triclinic C$_6$H$_3$F$_5$O$_3$Se (P$\bar{1}$, no. 2) by HSE06+D3(BJ) (remark: without LO-TO splitting) -> highest-frequency Γ mode without LO–TO splitting 3462 cm^-1
cubic PuSi$_3$ (Pm$\bar{3}$m, no. 221) by MACE-MPA-0 (machine-learned potential) (remark: not the ground state; without LO-TO splitting) -> highest-frequency Γ mode without LO–TO splitting 262 cm^-1
CdY2GaO (P4/mmm) by DFT (PBEsol) (remark: without LO-TO splitting) -> highest-frequency Γ mode without LO–TO splitting 404 cm^-1
monoclinic CsHN$_2$MoO$_9$ (P2$_1$/c, no. 14) by PET-OMat-S (machine-learned potential) (remark: without LO-TO splitting) -> highest-frequency Γ mode without LO–TO splitting 3263 cm^-1
triclinic C$_{30}$H$_{32}$N$_2$O$_2$ (P$\bar{1}$, no. 2) by r²SCAN+D3(BJ) (remark: without LO-TO splitting) -> highest-frequency Γ mode without LO–TO splitting 3209 cm^-1
tetragonal Mn$_4$Co$_3$Pd (P4/mmm, no. 123) by DFT (r2SCAN) (remark: without LO-TO splitting) -> highest-frequency Γ mode without LO–TO splitting 313 cm^-1
cubic MgTaRuAu (F$\bar{4}$3m, no. 216) by DFT (PBEsol) (remark: without LO-TO splitting) -> highest-frequency Γ mode without LO–TO splitting 292 cm^-1
TiPt3Ag2 (Cmmm) by hybrid DFT (HSE06) (remark: without LO-TO splitting) -> highest-frequency Γ mode without LO–TO splitting 233 cm^-1
orthorhombic Au$_4$AgGa (Cmmm, no. 65) by DFT (PBEsol) (remark: without LO-TO splitting) -> highest-frequency Γ mode without LO–TO splitting 162 cm^-1
monoclinic C$_{28}$H$_{16}$N$_2$ (C2/c, no. 15), pressure: 3 GPa by rVV10 (remark: without LO-TO splitting) -> highest-frequency Γ mode without LO–TO splitting 3179 cm^-1
tetragonal Sr$_2$NiO$_3$F (P4/nmm, no. 129) by PET-OMat-S (machine-learned potential) (remark: without LO-TO splitting) -> highest-frequency Γ mode without LO–TO splitting 543 cm^-1
Ta3VNi2 (Fmm2) by PET-OMat-S (machine-learned potential) (remark: without LO-TO splitting) -> highest-frequency Γ mode without LO–TO splitting 338 cm^-1
Ag2Te3 (R-3m) by rVV10 (remark: without LO-TO splitting) -> highest-frequency Γ mode without LO–TO splitting 118 cm^-1
tetragonal MnCoSe$_2$ (P$\bar{4}$m2, no. 115) by rVV10 (remark: doubtful; without LO-TO splitting) -> highest-frequency Γ mode without LO–TO splitting 291 cm^-1
orthorhombic C$_3$H$_5$I$_5$NNb (Pna2$_1$, no. 33) by HSE06+D3(BJ) (remark: without LO-TO splitting) -> highest-frequency Γ mode without LO–TO splitting 3155 cm^-1
rhombohedral NiAlF$_6$ (R$\bar{3}$, no. 148) by PET-OMat-S (machine-learned potential) (remark: without LO-TO splitting) -> highest-frequency Γ mode without LO–TO splitting 650 cm^-1
cubic Cr$_3$Fe (Pm$\bar{3}$n, no. 223) by PET-OMat-S (machine-learned potential) (remark: without LO-TO splitting) -> highest-frequency Γ mode without LO–TO splitting 291 cm^-1
rhombohedral Mn$_3$NiS$_6$ (R$\bar{3}$, no. 148) by PET-OMat-S (machine-learned potential) (remark: without LO-TO splitting) -> highest-frequency Γ mode without LO–TO splitting 334 cm^-1
monoclinic Sr$_2$ZrSnO$_6$ (C2/m, no. 12) by DFT (PBEsol) (remark: without LO-TO splitting) -> highest-frequency Γ mode without LO–TO splitting 767 cm^-1
monoclinic Ti$_3$Rh$_6$Fe$_2$Ni (C2/m, no. 12) by PET-OMat-S (machine-learned potential) (remark: without LO-TO splitting) -> highest-frequency Γ mode without LO–TO splitting 252 cm^-1
monoclinic AgH$_4$C$_2$N$_3$Te$_2$ (P2$_1$/c, no. 14) by r²SCAN+D3(BJ) (remark: without LO-TO splitting) -> highest-frequency Γ mode without LO–TO splitting 3558 cm^-1
CdBeSSe (R3m) by PET-OMat-S (machine-learned potential) (remark: without LO-TO splitting) -> highest-frequency Γ mode without LO–TO splitting 608 cm^-1
hexagonal PdS (P6$_3$/mmc, no. 194) by DFT (LDA) (remark: without LO-TO splitting) -> highest-frequency Γ mode without LO–TO splitting 243 cm^-1; vs lab value: PdS (tetragonal PdS, P42/m): highest zone-centre phonon 400.1 cm⁻¹ (ceramic, 10 K, Raman scattering)
rhombohedral Ir$_2$Pt$_3$Cu$_2$ (R3m, no. 160) by PET-OMat-S (machine-learned potential) (remark: without LO-TO splitting) -> highest-frequency Γ mode without LO–TO splitting 244 cm^-1
PtFePdNi (P2/m) by SevenNet-0 (machine-learned potential) (remark: without LO-TO splitting) -> highest-frequency Γ mode without LO–TO splitting 215 cm^-1
SrIr3Zn2 (P6/mmm) by SevenNet-0 (machine-learned potential) (remark: without LO-TO splitting) -> highest-frequency Γ mode without LO–TO splitting 196 cm^-1
CsMoTeO6 (P312) by MACE-MPA-0 (machine-learned potential) (remark: without LO-TO splitting) -> highest-frequency Γ mode without LO–TO splitting 629 cm^-1
tetragonal Co$_2$Ag (I4/mmm, no. 139) by PET-OMat-S (machine-learned potential) (remark: without LO-TO splitting) -> highest-frequency Γ mode without LO–TO splitting 241 cm^-1
orthorhombic InAl$_3$P$_4$ (Amm2, no. 38), -1% equibiaxial strain in (100) by DFT (PBEsol) (remark: without LO-TO splitting) -> highest-frequency Γ mode without LO–TO splitting 441 cm^-1
orthorhombic Ga$_2$B$_2$NAs$_3$ (Amm2, no. 38) by hybrid DFT (HSE06) (remark: without LO-TO splitting) -> highest-frequency Γ mode without LO–TO splitting 705 cm^-1
rhombohedral Cd$_4$La$_3$LuPd$_8$ (R$\bar{3}$m, no. 166) by PET-OMat-S (machine-learned potential) (remark: without LO-TO splitting) -> highest-frequency Γ mode without LO–TO splitting 177 cm^-1
Pb3SeTe2 (I4/mmm) by PET-OMAD-S (machine-learned potential) (remark: without LO-TO splitting) -> highest-frequency Γ mode without LO–TO splitting 112 cm^-1